{"formula": "CoPtO₂ delafossite", "lab value": "a = 2.82, c = 17.8 Å (delafossite)", "xc": "DFT-PBEsol", "lattice constant a [Å]": 2.806, "cell length c [Å]": 17.72, "D_calc [g cm⁻³]": 11.79, "average nearest-neighbor distance [Å]": 1.911, "minimum distance between any two atoms [Å]": 1.886}
{"formula": "Ga₃AsSb₂ (100)", "sg": "No. 119", "case": "d_slab = 8.5 Å", "xc": "DFT-PBE", "electron affinity χ [eV]": 4.08}
{"formula": "TiNbGe₂ (010)", "sg": "No. 65", "case": "d_slab = 9.5 Å", "xc": "DFT-r2SCAN", "density of states N(E) averaged over approximately EF ± 0.2 eV [states/eV per atom]": 0.618}
{"formula": "TaGeSi", "sg": "P3212", "case": "(0001) surface, 4.4 Å film", "xc": "DFT-PBEsol", "average nearest-neighbor distance [Å]": 2.547, "slab thickness between the outermost nuclei [Å]": 2.790, "minimum distance between any two atoms [Å]": 2.493}
{"formula": "Ag₃CsS₂ (100)", "sg": "No. 12", "case": "d_slab = 21.9 Å", "xc": "DFT-r2SCAN", "surface energy [J/m2]": 0.45}
{"formula": "LaB₁₂Pb", "sg": "No. 123", "xc": "DFT-PBE", "density of states N(E) averaged over approximately EF ± 0.4 eV [states/eV per atom]": 0.097}
{"formula": "rock-salt lead selenide", "sg": "No. 225", "case": "In-on-Pb substitution, 1 of 16 replaced", "xc": "DFT-HSE06", "computed electronic gap between occupied and empty levels [eV]": 0.000, "total magnetization of the cell [Bohr magnetons]": 1, "highest spin magnetic moment among all atomic sites [Bohr magnetons]": 0.257}
{"formula": "wolframite indium tantalate (001)", "sg": "No. 13", "case": "d_slab = 5.2 Å", "xc": "DFT-PBEsol", "electron affinity χ [eV]": 4.21}
{"formula": "Hg₃Pd₇Ba₂O₁₄", "sg": "No. 12", "xc": "DFT-r2SCAN", "remark": "doubtful: it includes the strain energy of another functional's geometry", "heat of formation [eV atom⁻¹]": -0.98}
{"formula": "NiCoSi₄ (112̄0)", "sg": "No. 166", "case": "d_slab = 7.5 Å", "xc": "vdW-DF-C09", "electron work function [eV]": 4.94}
{"formula": "SnSiO₄ (100)", "sg": "No. 113", "case": "d_slab = 4.5 Å", "xc": "PET-OMAD-S (machine-learned potential)", "surface energy [J/m2]": 0.58}
{"formula": "ZrSiC₂ (112̄0)", "sg": "No. 186", "case": "d_slab = 8.2 Å", "xc": "DFT-PBE", "remark": "doubtful: it includes the strain energy of another functional's geometry", "surface energy [J/m2]": 1.13}
{"formula": "Ge₃Si (100)", "sg": "No. 12", "case": "19.5-Å-thick slab passivated with hydrogen", "xc": "DFT-PBEsol", "ionization potential [eV]": 4.40}
{"formula": "InGaAlN3", "sg": "P3m1", "case": "neutral N vacancy (next to 3 Al and 1 In), 36-atom cell, from the pure elements", "xc": "PET-OMat-S (machine-learned potential)", "formation energy [eV]": 3.40}
{"formula": "CsCl-type WTa (110)", "case": "d_slab = 6.9 Å", "xc": "WC", "density of states N(E) averaged over approximately EF ± 0.2 eV [states/eV per atom]": 0.925}
{"formula": "HZO (110)", "sg": "No. 88", "case": "d_slab = 3.6 Å", "xc": "DFT-PBE", "electron affinity χ [eV]": 2.42}